Calculated properties

At the r²SCAN level, tetragonal Mn4Cu2Ga2N in No. 123 shows an average volume per atom of 12.8 Å³ per atom.
According to r²SCAN, orthorhombic Pt3Sn2 in No. 63 (remark: with spin-orbit coupling) has an energy relative to competing phases of 33 meV per atom.
At the r²SCAN level, tetragonal YbNi4P2 in No. 136 shows an average volume per atom of 12.5 Å³ per atom. Experimentally, YbNi4P2 (P42/mnm) has a volume of 12.75 Å³/atom (diffraction).
According to r²SCAN, the (010) surface of Sr3MgZr4(AsO4)8 in Cm (remark: perhaps lowered by a distortion) has a specific surface energy of 1.00 J m⁻².
At the r²SCAN level, CIPS (CuInP2S6) in Cc shows a rigidity modulus of 16 GPa and a modulus of elasticity of 40 GPa.
At the r²SCAN level, monoclinic V15WC8 in No. 8 shows a bulk modulus of 243 GPa.
According to r2SCAN+rVV10, Ag2PbHgSe2S2 in C2 has an average volume per atom of 26.5 Å³ per atom.
At the r²SCAN level, cubic LiZnN in No. 216 shows an average volume per atom of 9.6 Å³ per atom. Measurements on LiZnN (F-43m) find a volume of 9.67 Å³/atom (diffraction).
At the r²SCAN level, orthorhombic Ti3ZnO in No. 63 shows a surface energy of the most stable facet and termination of 1.83 J m⁻² and an electron work function for the energetically most favorable surface orientation and termination of 3.86 eV.
At the r²SCAN level, a (001)-oriented surface of triclinic Y17Bi6ScO36 in No. 1 shows a specific surface energy of 0.93 J m⁻².
At the BEEF-vdW, on RPBE's structures level, a (001)-oriented surface of tetragonal Zr2WSi2 in No. 127 (slab: large) shows a ΔE_ads of H* (DFT, BEEF-vdW) of -1.10 eV.
At the r2SCAN+rVV10 level, orthorhombic Sr3Ag4Sn4 in No. 71 shows a density ρ of 6.48 g/cm³, an E_coh of 3.41 eV atom⁻¹ and a N(E_F) of 0.404 per eV per atom.